crystal, space group, system, method, mean atomic volume [A^3/atom], lab value
Pt₂Co₅Ni₃, P3m1, -, PBEsol, 11.6, -
baddeleyite TiO₂, -, under uniaxial strain of +1% in the [010] direction, PET-OMat-S (machine-learned potential), 10.0, unstrained TiO2 (P21/c): volume = 8.68 Å³/atom (diffraction)
Hg₂SnS₂Te, I4/mmm, under 1.5 GPa, PET-MAD-S 1.6 (machine-learned potential), 24.5, -
Pt₂PbSi₂, P6₃/mmc, -, r²SCAN, 18.6, -
Pd₅Cu₃, C2/m, -, EAM (force field), 14.0, -
CaVS3, Pnma, -, HSE06, 19.0, -
C₁₀Br₈N₂, P2₁/c, -, r²SCAN+D3(BJ), 20.8, -
PtCoNi₂Si₈, R-3m, under 6 GPa, SevenNet-l3i5 (machine-learned potential), 13.3, -
MoPd₈, I4/mmm, -1.5% isotropic strain within the (001) plane, PBEsol, 14.4, -
Li₂V₂SeTe₃, P3m1, under 4 GPa, PBEsol, 18.5, -
KSmSe2, R-3m, -, PBEsol, 29.6, -
Rh3IrAl4, P4/mmm, -, SevenNet-0 (machine-learned potential), 13.6, -
Ag₄Co, Ibam, under uniaxial strain of -0.75% in the [100] direction, PET-OMat-S (machine-learned potential), 16.9, -
CuFeBr₂I₂, P1, -2% isotropic strain within the (010) plane, PBEsol, 30.5, -
HgIn4Sb4S, R3m, -, r²SCAN, 33.6, -
C₁₀H₁₂P₂O₄, P-1, under 1 GPa, r²SCAN+D3(BJ), 9.7, -